First-principles data

When Mg2CrTaN4 (P2/m, No. 10) (uniaxial strain ε = +1.5% along [100]) is calculated with SevenNet-0 (machine-learned potential), the strain energy is 1.615 meV per atom and the uniaxial normal stress (compression negative) is 3.361 GPa.
We ran mBEEF on CdBe4S3Te2 (Imm2, No. 44) and found that its heat of formation is -0.7 eV/atom.
We ran HSE06 on SrCu2GeSb2 (P-3m1, No. 164) and found that its heat of formation is -0.3 eV/atom.
We ran GFN1-xTB (tight binding) on PbGeSi4N8 (I-4, No. 82) (+1.5% shear deformation between [100] and [001]) and found that its conduction-band effective mass is 0.84 m_e.
We ran PET-OMAD-S (machine-learned potential) on HfRh5 (Cmmm, No. 65) (+1% biaxial strain parallel to (001)) and found that its mean atomic volume is 14 Å³/atom.
When ordered HgSe0.5S0.5 (P-4m2, No. 115) is calculated with LDA, the mean atomic volume is 26 Å³/atom.
We ran GGA-PBEsol on MnRh2Pb4 (P4/mmm, No. 123) (remark: not the ground state) and found that its magnetization M is 0.0 μ_B/atom.
When bismuth tungstate (Aea2, No. 41) (+2% biaxial strain parallel to (100)) is calculated with vdW-DF3-opt1, the conduction-band effective mass is 0.99 m_e.
When Ni4B (R-3m, No. 166) is calculated with GGA-PBEsol, the maximum site-projected spin moment is 0.369 μB.
When ordered CdSe0.6Te0.4 (C2/m, No. 12) (at p = 1.5 GPa) is calculated with r²SCAN, the a is 13.67 Å, the lattice constant b is 4.099 Å, the lattice constant c is 10.13 Å, the mass per unit volume is 7.104 g cm⁻³, the mean nearest-neighbour (NN) spacing is 2.819 Å and the average of the 6 shortest interatomic distances from the Cd site is 2.913 Å.
When Sc2VPO8 (I-4m2, No. 119) (at p = 3 GPa) is calculated with LAK, the mean atomic volume is 11 Å³/atom.
We ran vdW-DF2 on Hg2Pt2Ga (C2/c, No. 15) (remark: doubtful: it includes the strain energy of another functional's geometry) and found that its heat of formation is 0.1 eV/atom.
We ran MS1 on CN2OSe2 (P212121, No. 19) and found that its strong-absorption edge at α = 10 × 10⁴ cm⁻¹ is 1.875 eV, its reflectivity at 589 nm is 31.47 %, its optical constant n at 589 nm is 3.005, its extinction coefficient k at 589 nm is 1.224, its optical constant n at 193 nm is 1.527 and its extinction coefficient k at 193 nm is 0.853.
When ordered Hf0.25Zr0.75S0.25Te1.75 (P3m1, No. 156) (at p = 1.5 GPa) is calculated with r2SCAN+D3(BJ), the average DOS within approximately ±0.4 eV of the Fermi level is 0.268 states/eV per atom.
When CuO2F (C2221, No. 20) is calculated with r²SCAN (remark: doubtful: it includes the strain energy of another functional's geometry), the heat of formation is -0.7 eV/atom.
We ran GGA-PBEsol on Ti2VSi3 (Amm2, No. 38) (-1% biaxial strain parallel to (010)) and found that its theoretical band gap Eg is 0.0 eV.
We ran r²SCAN on americium triiodide (P63/m, No. 176) (remark: doubtful) and found that its elastic modulus C44 is 14.66 GPa.
When C10H8N2S (P-1, No. 2) (at p = 1.5 GPa) is calculated with rVV10 (remark: doubtful), the orientationally averaged effective hole mass (harmonic average) is 2.929 m_e.
When a 2D form of plutonium trichloride is calculated with GGA-PBEsol (remark: doubtful), the average DOS within approximately ±0.2 eV of the Fermi level is 2.191 states/eV per atom and the spin polarisation near the Fermi level is 100 %.
We ran rev-vdW-DF2 on silicon diselenide (I-42d, No. 122) and found that its theoretical band gap Eg is 2.2 eV. In experiments on SiSe2 (phase not stated), the band gap is 2.4 eV.
When Pb6SSeTe4 (Cm) (-3% biaxial strain in the (100) plane, other dimensions held) is calculated with GGA-PBEsol, the theoretical band gap Eg is 0.2 eV.
We ran r²SCAN on ordered Hf0.5Zr0.5Mo2O8 (C2, No. 5) (-0.5% biaxial strain parallel to (001)) and found that its conduction-band effective mass is 1.62 m_e.
When double perovskite tricalcium tungstate (uniaxial strain ε = +1.2% along [100]) is calculated with GGA-PBEsol, the mean atomic volume is 13 Å³/atom. As measured, unstrained Ca3WO6 (P21/c) has a volume of 12.91 Å³/atom (diffraction).
When FeNb2S6 (Cm, No. 8) (uniaxial [010] strain of +1.6%, laterally clamped) is calculated with rVV10 (remark: doubtful), the orientationally averaged effective hole mass (harmonic average) is 1.988 m_e.
When PdAu (Fd-3m, No. 227) is calculated with MACE-MPA-0 (machine-learned potential), the energy relative to the ordered R-3m structure is -0.254 meV per atom.
When In3BN2P2 (P3m1) (-1.2% biaxial strain in the (0001) plane) is calculated with GGA-PBEsol, the average DOS within approximately ±0.2 eV of the Fermi level is 0.121 states/eV per atom, the strain energy is 3.062 meV per atom and the avg. in-plane stress (+ = tension) is -2.261 GPa.
When Rb5RhSO2 (P4/mmm, No. 123) is calculated with GGA-PBEsol, the elastic modulus C44 is 7.12 GPa, the maximum site-projected spin moment is 1.306 μB, the Poisson's ratio (Voigt–Reuss–Hill average) is 0.303, the aggregate compressional wave velocity VP is 3.246 km/s, the transverse wave speed cT in a polycrystalline solid is 1.724 km/s and the elastic Debye temperature θD is 183.0 K.
We ran HSE06+D3 on C4H9NO4Se (Pc, No. 7) and found that its average of the 2 shortest interatomic distances from the Se site is 1.932 Å.
We ran GGA-PBEsol on Fr2CuCl5 (P4/mmm) (-1.5% biaxial strain in the (001) plane) (remark: doubtful: the k-mesh, or the interpolation on it, may be too coarse) and found that its magnetization M is 0.1 μ_B/atom.
When Pt8AgAu (P2/m, No. 10) is calculated with EAM (force field), the mean atomic volume is 15 Å³/atom.
We ran TPSS on Sn4Cd2S3Te3 (P3m1) (on the lattice of Sn4Ge2S3Te3) and found that its average DOS within approximately ±0.4 eV of the Fermi level is 0.137 states/eV per atom.
We ran GAM on MgHF (P4/nmm) and found that its heat of formation is -1.5 eV/atom.